When Cs2HgO2 (cesium mercury oxide) (I4/mmm) (under biaxial strain of -2% in the (001) plane) is calculated with PBEsol, the volume is 27.7 Å³ per atom. In the lab, unstrained Cs2HgO2 (I4/mmm) shows a volume of 27.46 Å³/atom (diffraction).